Q: What does r2SCAN+rVV10 give for KBaBiSnTe5 in Cmc2_1, No. 36?
A: The E_f is -0.85 eV per atom.

Task: estimate the r2SCAN+U result for Bi2CoFeO6 in P4mm, No. 99.
Answer: largest atom-resolved magnetic moment 3.70 μ_B, μ_0M 0.00 T and energetic preference for ferromagnetism over the lowest-lying alternative ordering -146 meV per magnetic atom

Task: estimate the a learned potential, harmonic, on a structure that the potential relaxed and DFT didn't result for Ag2HfS3 in C2/c.
Answer: frequency of the softest zone-centre optic mode with a machine-learning interatomic potential (negative when imaginary) -40 cm⁻¹, MLIP highest zone-center phonon frequency without the non-analytical correction 361 cm⁻¹, phonon ω_min over cell-doubling q (ML potential, < 0 if imaginary) -52 cm⁻¹, frequency of the most unstable phonon mode with a machine-learned interatomic potential (negative, or 0 if all modes are stable) -52 cm⁻¹ and maximum phonon frequency (machine-learning potential) 364 cm⁻¹

Q: What does r2SCAN meta-GGA give for RaPb4WO8 in P2/c, No. 13?
A: The volume is 21.4 Å³/atom.

Q: What does DFT (PBEsol) give for Pr3Ta2N6 in I4/mmm?
A: The mean linear thermal expansion coefficient at 300 K (full QHA, PBEsol) is 9.0 ×10⁻⁶ K⁻¹ and the fraction of the positive thermal expansion canceled by negative-Grüneisen modes at 300 K (PBEsol) is 0.0 %.

Q: What does r2SCAN+rVV10 give for SrO in Pm-3m?
A: The mass density is 5.84 g cm⁻³, the formation energy ΔE_cp relative to the most competing phases is 358 meV per atom and the cohesive energy per atom is 5.08 eV per atom.
In the lab, SrO (Fm-3m) shows a density of 5.04 g/cm³ and a cohesive energy of 240 kcal/mol.

Q: What does r2SCAN meta-GGA give for MgSnN2 in R-3m, No. 166?
A: The mass density is 6.34 g cm⁻³ and the cohesive energy per atom is 4.07 eV per atom.

Q: What does HSEsol give for Na2Li2BaTe3 in P4mm, No. 99?
A: The magnetic moment per atom is 0.00 μB per atom.

Q: What does HSE06 hybrid DFT give for LuScO3 in Cmcm, No. 63?
A: The theoretical smallest valence-to-conduction band separation at the same k-point is 4.32 eV and the mass density is 7.71 g cm⁻³.

Q: What does DFT (PBE) give for TaNbNi2B2 in Pmc2_1, No. 26?
A: The E_f is -0.61 eV per atom.

Q: What does r2SCAN+rVV10 give for chalcopyrite MnSiP2?
A: The maximal altermagnetic spin-splitting energy is 0.27 eV, the average altermagnetic spin splitting is 0.042 eV and the energy of the lowest non-altermagnetic order relative to the lowest altermagnetic order is 37.3 meV per magnetic atom.

Task: estimate the DFT (PBE) result for NiAs-type MnSe.
Answer: volume 19.1 Å³/atom
Measurements on MnSe (P63mc) find a volume of 24.70 Å³/atom (diffraction).